Calculated properties

C3Te2 (Cmce), at 2 GPa by r2SCAN+D4 => density of states within about 0.4 eV of the Fermi level 0.212 states/eV per atom
yttrium gallium aluminum nitride (Y2GaAlN4) (No. 12) by B1WC => theoretical band gap 2.1 eV
Cd2GeSiN4 (No. 121) by DFT (LDA) => electron effective mass 0.14 m_e
hafnium phosphide (Hf7P3) (No. 186) by MS-PBEl (remark: doubtful: it includes the strain energy of another functional's geometry) => formation energy -0.8 eV/atom
A15 SnV3, under biaxial strain of -1% in the (111) plane by hybrid DFT (HSE06) => theoretical band gap 0.0 eV [observed: unstrained SnV3 (Pm-3n): band gap = 0 eV (a metal, no gap)]
V4MoSi3C8 (P3m1) by DFT (PBEsol) => density 4.501 g/cm³, mean distance to the nearest neighbour 1.910 Å, lattice constant a 3.106 Å, lattice constant c 21.20 Å, mean distance from the V site to its 4 nearest neighbours 1.936 Å
tin titanium molybdenum sulfide (SnTiMoS6) (No. 156), in the unit cell of SnZrMoS6 by OFR2 => theoretical band gap 0.0 eV
V2Rh intermetallic (No. 139) by DFT (r2SCAN) => density 8.453 g/cm³, mean distance to the nearest neighbour 2.560 Å, lattice constant a 2.976 Å, lattice constant c 9.082 Å, mean distance from the V site to its 14 nearest neighbours 2.759 Å
MgHgSn2As4 (I-4) by hybrid DFT (HSE06) => formation energy -0.2 eV/atom
La2Co4MgZn intermetallic (No. 38) by DFT (PBEsol) => density of states within about 0.2 eV of the Fermi level 0.953 states/eV per atom, spin polarisation near the Fermi level -30.01 %, largest spin moment on one atom 1.203 μB
zirconium iron nitride (Zr2FeN) (No. 194) by DFT (PBEsol) (remark: without LO-TO splitting) => highest zone-center phonon 500 cm-1
thallium indium fluoride (TlInF2) (No. 38) by PET-MAD-S 1.6 (machine-learned potential) => lowest optical phonon at the zone centre (negative if imaginary) -95.66 cm⁻¹
Sn2ZrPbO6 (P4mm), at 7.5 GPa by DFT (r2SCAN) => electron effective mass 0.33 m_e
iron gold antimonide (FeAuSb4) (No. 10) by PET-OMat-S (machine-learned potential) (remark: without LO-TO splitting) => highest zone-center phonon 267 cm-1
Sc3YSb3Te (No. 38) by DFT (PBEsol) => density of states within about 0.4 eV of the Fermi level 0.346 states/eV per atom
AgCsGeF6 (No. 149) by hybrid DFT (HSE06) => theoretical band gap 5.1 eV
TlAgBr2Cl2 (No. 8) by r2SCAN+D3(BJ) => volume 27 Å³/atom
lanthanum lutetium aluminum oxide (LaLuAl2O6) (No. 164), under 20 GPa pressure by HSE06+BSE => refractive index at 589 nm with excitons 2.004
cadmium bismuth sulfide (CdBi2S4) (No. 166) by rev-vdW-DF2 => formation energy -0.5 eV/atom
PbZn3S4 (R3m), on the lattice of PbZn3Se4 by DFT (r2SCAN) => mean distance to the nearest neighbour 2.485 Å, mean distance from the S site to its first shell of neighbours 2.455 Å
lutetium copper oxide (Lu2CuO4) (No. 139) by DFT (r2SCAN) => density of states within about 0.2 eV of the Fermi level 0.095 states/eV per atom
bismuth niobium oxide (Bi3NbO7) (No. 20) by hybrid DFT (HSE06) => theoretical smallest direct gap 3.180 eV
AgAl (Pm-3m) by DFT (r2SCAN) => formation energy 0.1 eV/atom
iron bismuth fluoride (FeBi2F8) (No. 12), under biaxial strain of +1% in the (001) plane by hybrid DFT (HSE06) => largest spin moment on one atom 3.601 μB, energy relative to the unstrained cell 1.023 meV/atom, mean in-plane stress, positive in tension 1.072 GPa